We ran PET-OMat-S (machine-learned potential) on δ1-molybdenum mononitride ((0001) biaxial strain, ε = -3%) and found that its average volume per atom is 9.8 Å³ per atom. In experiments on unstrained MoN (P63mc), the volume is 10.01 Å³/atom (diffraction).